{"compound": "NiPd₂Sn₄", "space_group": "No. 1", "method": "hybrid DFT (HSE06)", "calculated band gap [eV]": 0.00}
{"compound": "PbSn₄S₅", "space_group": "No. 79", "system": "(100) surface plane, 4.6 Å thin film", "method": "DFT-LDA", "remark": "doubtful: the cells may differ in a second way, such as a distortion that only some of them made, so their differences needn't come from the stated change", "calculated band gap [eV]": 0.49}
{"compound": "Ru₂Co₃Al₅", "space_group": "No. 123", "system": "(101) surface plane, 11.3 Å thin film", "method": "hybrid DFT (HSE06)", "calculated band gap [eV]": 0.00}
{"compound": "Sc5Sb4S", "space_group": "I4/mmm", "system": "(100) surface, 6.0 Å film", "method": "DFT (r2SCAN)", "calculated band gap [eV]": 0.00}
{"compound": "KYSiS₄", "space_group": "No. 4", "method": "MVS", "calculated band gap [eV]": 3.51}
{"compound": "KLaS₂", "space_group": "No. 166", "system": "(112̄0) surface plane, 10.6 Å thin film", "method": "HSE12s", "calculated band gap [eV]": 3.01, "experiment": "KLaS2 (R-3m): optical gap = 3.82 eV (at room temperature, from the photoluminescence excitation spectrum, on a lightly Eu-doped single crystal)"}
{"compound": "Ta₂PtAl₃", "space_group": "No. 194", "system": "(101̄0) surface plane, 8.9 Å thin film", "method": "DFT (r2SCAN)", "calculated band gap [eV]": 0.00}
{"compound": "Zr₈Bi", "space_group": "No. 139", "system": "(001) surface plane, 6.3 Å thin film", "method": "r2SCAN+SOC", "calculated band gap [eV]": 0.00}